| Compound | Space group | Method | Mean atomic volume [Å³/atom] | experimental value |
|---|---|---|---|---|
| MgCu3B | No. 221 | GGA-PBEsol | 12 | - |
| In3AlP4 | No. 6 | r2SCAN+SOC | 24 | - |
| zinc blende CdTe | - | GGA-PBEsol | 34 | volume 34.01 Å³/atom (diffraction) |
| PbCd2SeTe2 | No. 8 | GGA-PBEsol | 35 | - |
| Ga2AlBP4 | No. 38 | MS1 | 18 | - |
| AlPSnS | No. 156 | optB88-vdW | 25 | - |
| Ba2SrMgS4 | P2/m | GGA-PBEsol | 27 | - |
| LiN3 | No. 140 | GGA-PBEsol | 10 | - |